Formula & Space group & System & Functional & Remark & Result & observed \\
\hline
HfO2 & - & (001) film, about 10 Å thick, with Se for the outermost O & PBE & - & ionisation energy 6.84 eV & - \\
Al2InN3 & P-3m1 & (10-10)-oriented surface, 5.2 Å film & PBE & - & nearest-neighbor distance averaged over all atoms 1.900 angstrom; z_max − z_min of the slab's atomic positions 3.793 angstrom; separation of the closest pair of atoms 1.840 angstrom & - \\
Hf2ZrTiO8 & C222 & - & PBEsol & - & length of lattice vector a 5.552 angstrom; unit cell dimension b 10.32 angstrom; c 5.561 angstrom; ρ 6.507 g/cm³; nearest-neighbor distance averaged over all atoms 2.000 angstrom; mean nearest-neighbour (NN) distance of hafnium for a coordination number of 6 2.063 angstrom & - \\
Mo4Se5S3 & Cm & 2D form, 2 layers & LDA & - & theoretical band gap 1.12 eV & - \\
PtPI & P3m1 & sheet, 1 layer & PW91 & doubtful: it includes the strain energy of another functional's geometry & E_form -0.12 eV per atom & - \\
FePd & R-3m & nickel-for-palladium substitution (Ni_Pd), 25% Ni & r2SCAN & - & D(E) averaged from about 0.4 eV below to about 0.4 eV above EF 0.809 states/eV per atom; near-EF spin polarization -68.67 %; total magnetic moment per cell 13.46 Bohr magnetons; maximum local spin moment 3.046 Bohr magnetons & - \\
Ta2W2SSe7 & Pm & - & r2SCAN+D3(BJ) & - & ρ 8.644 g/cm³; nearest-neighbor distance averaged over all atoms 2.527 angstrom; length of lattice vector a 5.822 angstrom; unit cell dimension b 3.358 angstrom; c 12.91 angstrom; angle between the a and c axes of the conventional cell 90.12 ° & - \\
GaAl3As3Sb & Cm & (010) surface, 10.2 Å film & PBE+D3(BJ) & - & theoretical min. direct gap 0.966 eV & - \\
IrRh2Al3 & C2/m & tin-for-aluminum substitution (Sn_Al) (next to 2 Ir and 6 Rh), 1 in 12 & PBE & doubtful: it includes the strain energy of another functional's geometry & substitution energy 3.14 eV & - \\
CdHgZnS3 & Cm & (010) surface, 6.1 Å film & PBE+D3 & - & ionisation energy 5.66 eV & - \\
Ti & - & (10-10) thin film, about 13 Å thick & PW91 & - & D(E) averaged from about 0.2 eV below to about 0.2 eV above EF 1.573 states/eV per atom & - \\
Zr3Cu4Si2 & P31m & arsenic-for-silicon substitution (As_Si), 1 in 6 & PBE & - & D(E) averaged from about 0.4 eV below to about 0.4 eV above EF 0.420 states/eV per atom & - \\
Zr2SnPtS8 & C2/m & - & PBE+D3(BJ) & - & cell volume per atom 21.1 Å3/atom & - \\
MnCoP & Pnma & (010) surface, 6.8 Å film & PBE & - & magnetic moment 0.97 Bohr magnetons per atom & - \\
CoNiGeSi & - & (001) thin film, about 9 Å thick (on the ordered crystal's own axes), with Pt for the outermost Co & r2SCAN & - & work function φ 4.74 eV & - \\
CaLa & Pm-3m & - & r2SCAN & - & cell volume per atom 40.2 Å3/atom & - \\
TiN & P63/mmc & (10-10)-oriented surface, 5.0 Å film & PBEsol & - & work function φ 3.37 eV & TiN (Fm-3m): work function 4.7 eV \\
LiO4I & I41/a & 2D form, 5 layers & LDA & doubtful & direction-averaged hole mass mh (harmonic mean) 3.353 m_e & - \\
Ta2O5 & Cmmm & - & RPBE & doubtful: it includes the strain energy of another functional's geometry & E_form -2.69 eV per atom & Ta2O5 (phase not stated): formation enthalpy -486 kcal/mol (298 K) \\
CrBr3 & - & 2D form & PW91 & - & conduction band minimum below the vacuum level 4.88 eV & - \\
In4GaP3As2 & Cm & neutral native phosphorus interstitial (P_i), 30-atom cell, from the pure elements & PBE & doubtful & formation enthalpy 2.12 eV & - \\
HfZrSe2Te2 & P3m1 & neutral zirconium-on-hafnium antisite (Zr_Hf), 24-atom cell, from the pure elements & PBEsol & doubtful: it includes the strain energy of another functional's geometry & formation enthalpy -0.09 eV & - \\
Sn2STe3 & P2/m & - & PBE+D3(BJ) & - & ρ 6.401 g/cm³; nearest-neighbor distance averaged over all atoms 2.882 angstrom; length of lattice vector a 7.120 angstrom; unit cell dimension b 4.111 angstrom; c 11.56 angstrom; angle between the a and c axes of the conventional cell 90.44 ° & - \\
In3AlP4 & Cm & (010)-oriented surface, 4.1 Å film & PBE & - & nearest-neighbor distance averaged over all atoms 2.418 angstrom; z_max − z_min of the slab's atomic positions 2.848 angstrom; separation of the closest pair of atoms 2.309 angstrom & - \\
TaSi3C4 & P3m1 & - & PET-OMat-S (machine-learned potential) & - & Hill shear modulus 115.1 GPa; Young's modulus E in the Hill approximation 289.5 GPa; second-order elastic constant C11 398.8 GPa; second-order elastic constant C12 108.6 GPa; second-order elastic constant C13 80.87 GPa; second-order elastic constant C33 452.6 GPa & - \\
Ga2TeSe & R3m & 2D form, 3 layers & HSE06@PBE & - & theoretical band gap 1.15 eV & GaTe0.5Se0.5 (alloy, monoclinic, C2/m): band gap 1.8 eV (nanostructure, photoluminescence) \\
Pb2SeTe & R-3m & (11-20)-oriented surface, 9.0 Å film & TPSS & doubtful: it includes the strain energy of another functional's geometry & surface formation energy 0.27 J/m^2 & - \\
AgBiOTe & P4/nmm & (100) surface, 4.1 Å film & PBEsol & - & nearest-neighbor distance averaged over all atoms 2.406 angstrom; z_max − z_min of the slab's atomic positions 2.395 angstrom; separation of the closest pair of atoms 2.102 angstrom & - \\
rock-salt CdS & Fm-3m & (110) surface, 5.7 Å film & PBEsol & - & surface formation energy 0.82 J/m^2 & - \\
YB4 & P4/mbm & (100)-oriented surface, 14.0 Å film & PBE+D2 & doubtful: it includes the strain energy of another functional's geometry & surface formation energy 3.15 J/m^2 & - \\
rhombohedral MoS2 & - & 2D form, 1 layer & PBE+D3(BJ) & - & energy of cleavage 0.53 J/m^2 & - \\
2H-VTe2 & - & - & r2SCAN & - & magnetic moment 0.33 Bohr magnetons per atom & - \\